First-principles data

With r2SCAN, we obtain for Bi3Nb12VO36 in P1 a bulk modulus B of 73 GPa. Calculations on Mg3NiO4 in Pm-3m with HSE06 (on a learned potential's structures, which DFT didn't relax again where its forces were small, with any size correction from that potential's own relaxations, and in HSE06's lattice) (remark: here with no correction for the supercell's size) yield a HSE06 hybrid-functional diffusion barrier of oxygen vacancies along the easiest route of 2.36 eV. Calculations on cubic Hf3N4 in I-43d with HSE06 yield a calculated minimum direct energy gap of 1.95 eV and a calculated SOC-corrected band gap of 1.83 eV. In the lab, it shows a band gap of 2.05 eV (soft X-ray absorption and emission spectroscopy) and a band gap of 1.8 eV (cubic (c-Hf3N4)). With r2SCAN+rVV10, we obtain for CsMgBr3 in P63/mmc a magnetic moment of 0.0 μ_B/atom. With r2SCAN, we obtain for the (0001) surface of Hg2NiTeO6 in R-3 a VBM depth below vacuum of 6.0 eV. Calculations on W₂Co₂₁B₆ in Fm3̄m with r2SCAN yield a cell volume per atom of 10 Å³/atom. Measurements on it find a volume of 9.97 Å³/atom (diffraction). Calculations on FeCo₆Al₅ in P4/mmm with r2SCAN yield an enthalpy of formation of -0.5 eV atom⁻¹. With r2SCAN, we obtain for the (0001) surface of Ta₂Ni₃Ge in P6₃/mmc a surface energy of 2.4 J m⁻². Calculations on GaS₂ in C2/m with r2SCAN+rVV10 yield a calculated density of 3.83 g/cm³, an energy above the lowest-energy combination of other phases of 151 meV/atom and a cohesive energy E_c of 3.59 eV atom⁻¹. Calculations on LiBO2 in I-42d with r2SCAN yield a cell volume per atom of 7 Å³/atom. Measurements on LiBO2 (P21/c) find a volume of 9.26 Å³/atom (diffraction). With r2SCAN, we obtain for half-Heusler MgCuSb in F4̄3m an enthalpy of formation of -0.3 eV atom⁻¹. Calculations on HfCuSi in Pnma with r2SCAN yield a magnetic moment of 0.0 μ_B/atom. Calculations on the (100) surface of Pr₂ErSi₂ in P4/mbm with r2SCAN yield a work function φ of 3.3 eV. With the study of a defect (r2SCAN, against HSE06's band edges), we obtain for Al in an interstitial position in La₃InO₆ in Cmc2₁ a defect formation energy (DFE) with E_F at the center of the band gap, under defect-favoring growth conditions of 1.08 eV and an interstitial E_f at E_F = E_g/2 (elemental chemical potential) of -3.01 eV. Calculations on LaSbS₃ in P2₁2₁2₁ with r2SCAN yield a magnetic moment of 0.0 μ_B/atom. With r2SCAN, we obtain for the (001) surface of Sc₂Mo in P4/nmm a surface energy of 1.0 J m⁻². Calculations on interstitial H in Zr10Si3Sb3 in P-62m with r2SCAN yield a binding energy of a single interstitial H atom of 0.57 eV, a volume change on inserting one H atom of 1.7 Å³ and a change in total cell magnetisation on addition of one hydrogen atom of 0.00 μB. Calculations on Sr3Co(CN)3 in P63/m with r2SCAN+rVV10 yield a cell volume per atom of 17 Å³/atom. With the study of doping limits (r2SCAN, against HSE06's band edges), we obtain for Sr₂Mg(BO₃)₂ in C2/m an n-type doping limit below the CBM of 1.49 eV and a p-type Fermi level limit above E_v of 0.55 eV. With r2SCAN, we obtain for Ag₂GeTeS₂ in Cc a calculated density of 5.46 g/cm³, an energy above the lowest-energy combination of other phases of 58 meV/atom and a cohesive energy E_c of 3.16 eV atom⁻¹. With the study of a defect (r2SCAN, against HSE06's band edges), we obtain for interstitial Li in β-MgMoO4 in C2/m a defect formation energy (DFE) with E_F at the center of the band gap, under defect-favoring growth conditions of -0.09 eV and an interstitial E_f at E_F = E_g/2 (elemental chemical potential) of -2.56 eV. With r2SCAN+U+rVV10, we obtain for MgCoO2 in P21/m a largest atomic magnetic moment of 2.60 μB, a magnetization of 0.00 T and an energy advantage of parallel spin alignment over the best alternative arrangement of -26 meV per magnetic atom. Calculations on H in an interstitial position in Zr₃Ge in P4₂/n with LDA yield a binding energy of a single interstitial H atom of 1.20 eV, a volume change on inserting one H atom of 2.1 Å³ and a change in total cell magnetisation on addition of one hydrogen atom of 0.00 μB. Calculations on BiGeTe₃ in R3̄ with r2SCAN+rVV10 yield an exfoliation energy (E_exf) of 17.2 meV/Å^2. With r2SCAN, we obtain for Ti4Co4Ge7 in I4/mmm a bulk modulus B of 173 GPa. Calculations on the (100) surface of LiZrCu₄ in F4̄3m with r2SCAN yield a work function φ of 3.7 eV. With r2SCAN+U+rVV10, we obtain for the (010) surface of VMoO₂ in Pc a surface energy of 1.7 J m⁻². With r2SCAN, we obtain for LiSc₃O₄ in Pm3̄m an enthalpy of formation of -3.2 eV atom⁻¹. With HSEsol, we obtain for Zn₁₆Si₁₆Sb₃₁N in P1 (non-spin-polarized) a calculated band gap of 0.8 eV. Calculations on the (112) surface of Ca₂Cu₃AlGe₄ in P4̄m2 with RPBE (remark: on (112), next to Al, Ca, Cu and Ge) yield a DFT-RPBE N₂ dissociation barrier starting from the gas-phase molecule of 2.41 eV and a DFT-RPBE energy of side-by-side N₂ dissociation products of 0.43 eV. Calculations on a neutral O vacancy in Hf7ZrO16 in P-1 (O-rich) with r2SCAN yield a formation enthalpy of 6.7 eV. Calculations on Ca3AuN in Pnma with r2SCAN yield a cell volume per atom of 22 Å³/atom. Measurements on Ca3AuN (Pm-3m) find a volume of 22.42 Å³/atom (diffraction).